When P substituting for O (next to 1 Si) in sillimanite (Al2SiO5) in Pnma (site fraction 1/20) is calculated with r2SCAN, the calculated widest gap near the Fermi level is 2.382 eV and the calculated gap between filled and empty levels is 1.017 eV. In experiments on undoped Al2SiO5 (Pnma), the band gap is 9.1 eV (single crystal, XPS valence edge plus core-level electron energy loss onset). When a neutral O vacancy (3-fold site) in orthorhombic Zr2PbBaO6 in Amm2 (supercell of 30 atoms) is calculated with PBE+rVV10L, the calculated widest gap near the Fermi level is 1.438 eV. When trigonal ordered Mg0.5Cd0.5Se in P3m1 is calculated with HSE06, the calculated widest gap near the Fermi level is 2.412 eV and the calculated gap between filled and empty levels is 2.412 eV. We ran r2SCAN on cubic PbF2 and found that its calculated widest gap near the Fermi level is 4.940 eV and its calculated gap between filled and empty levels is 4.940 eV. Measurements on it find a band gap of 5.0 eV (CaF2 type, approximate). When CdZnSSe in P3m1 is calculated with TPSS, the calculated widest gap near the Fermi level is 0.780 eV and the calculated gap between filled and empty levels is 0.780 eV. Experimentally, Cd0.5Zn0.5S0.5Se0.5 (wurtzite, P63mc) has a band gap of 2.45 eV (film, 300 K, optical transmission). We ran HSE06@PBE on trigonal ZnCdMgS3 in P3m1 and found that its calculated widest gap near the Fermi level is 2.587 eV and its calculated gap between filled and empty levels is 2.587 eV. We ran HSE06@PBE on a neutral Bi-on-Sb antisite defect (next to 6 Te) in monoclinic ordered BiSbSe0.5Te2.5 in Cm (supercell of 30 atoms) and found that its calculated widest gap near the Fermi level is 0.581 eV and its calculated gap between filled and empty levels is 0.581 eV. When triclinic TeSe5 in P1 is calculated with PBE0 (remark: doubtful), the calculated widest gap near the Fermi level is 2.119 eV and the calculated gap between filled and empty levels is 2.119 eV. When a neutral Hg vacancy (site 1 of 2) in MgCd2Hg3S6 in Cm (36-atom cell) is calculated with HSE06 (remark: doubtful: the k-mesh, or the interpolation on it, may be too coarse), the calculated widest gap near the Fermi level is 1.195 eV, the net spin moment of the cell is 2 μB and the largest spin moment on one atom is 0.208 μB. When tetragonal TiSrO3 in I4/mcm is calculated with B3LYP, the calculated widest gap near the Fermi level is 3.684 eV and the calculated gap between filled and empty levels is 3.684 eV. Experiment gives TiSrO3 (I4/mcm) a band gap of 3.22 eV (perovskite, single crystal, 8 K, photoluminescence). We ran PBE0 on orthorhombic Ti2HfGeO8 in Cmm2 and found that its calculated widest gap near the Fermi level is 4.000 eV and its calculated gap between filled and empty levels is 4.000 eV. We ran HSE06@PBE on Sb substituting for Se in monoclinic GeSSe in Cc (8.33% Sb substitution) (remark: doubtful) and found that its calculated widest gap near the Fermi level is 0.975 eV. When Ga7AlN2P6 in R3m is calculated with HSE06+D3(BJ)-ATM, the calculated widest gap near the Fermi level is 0.254 eV and the calculated gap between filled and empty levels is 0.254 eV. When a neutral As vacancy in trigonal In3P2As in P3m1 (supercell of 24 atoms) is calculated with revPBE+D3 (remark: doubtful: the moment doesn't fit the electron count, so bands are partly filled on this k-mesh), the calculated widest gap near the Fermi level is 0.217 eV and the calculated gap between filled and empty levels is 0.000 eV. We ran HSE06 on a neutral Si vacancy in trigonal ordered Si0.5Ge0.5 in P3m1 (supercell of 36 atoms) (remark: doubtful: the step to a band edge, which was taken from another method's bands, may not hold here) and found that its calculated widest gap near the Fermi level is 0.257 eV and its calculated gap between filled and empty levels is 0.000 eV. In experiments on Si0.5Ge0.5 (alloy, amorphous), the optical gap is 1.43 eV (film, hydrogenated a-Si,Ge:H, about 50 at.% Ge, magnetron sputtered, Tauc plot). When cubic BiAgCs2F6 in Fm-3m is calculated with HSE06, the calculated widest gap near the Fermi level is 4.264 eV and the calculated gap between filled and empty levels is 4.264 eV.